Simulation summary

Zr3Pt4P4 in I-42m | r²SCAN | E_form -0.92 eV atom⁻¹
ScRuAl5 in P4/mmm | r²SCAN | bulk modulus B_0 109 GPa
CaPdSnGe in R3m | r²SCAN | D(E) averaged from about 0.2 eV below to about 0.2 eV above E_F 0.377 states/eV per atom | average v_F 5.682 10⁵ m/s
C10H4Bi2S2 in P21/c, +1% (001) biaxial strain | HSE06+D3(BJ) (remark: doubtful) | theoretical energy gap 0.42 eV
TiNiCu2 in P21/m | GGA-PBEsol | D(E) averaged from about 0.2 eV below to about 0.2 eV above E_F 0.682 states/eV per atom
cubic cesium lead trichloride in Pm-3m | PBEsol+D3 | volume 34.8 Å3/atom; vs lab value: volume 35.22 Å³/atom (diffraction)
LaNiO6Cl in P312 | r2SCAN+rVV10 (remark: not the ground state; doubtful) | electron band mass 1.25 m₀
BaAl2Fe2O7 in P63/m, P = 4.5 GPa | HSE (remark: doubtful) | harmonic mean of the directional hole effective masses 1.679 m₀
Al2ZrO5 in Cmcm | HSE | E_form -3.23 eV atom⁻¹
Y2Ge2O7 in P43212 | r²SCAN | E_form -2.85 eV atom⁻¹
Pd4In3 in R-3, uniaxial strain ∥ [1-100]: +0.75% | GGA-PBEsol | volume 16.8 Å3/atom
Ag2InBi3 in Amm2 | r²SCAN | D(E) averaged from about 0.2 eV below to about 0.2 eV above E_F 0.392 states/eV per atom
BaAsBS4 in C2/m | PET-MAD-S 1.6+D3(BJ) (machine-learned potential) | E_form -1.11 eV atom⁻¹
HfCuSiAs in P4/nmm | PET-OMAD-S (machine-learned potential) | volume 15.5 Å3/atom
MnRh2In in P4/mmm, -2% biaxial strain in the (001) plane | r²SCAN (remark: without LO-TO splitting) | highest phonon wavenumber at q = 0 (without LO–TO splitting) 252 cm^-1
Mn2InN in P63/mmc | HSE (remark: not the ground state) | theoretical energy gap 0.00 eV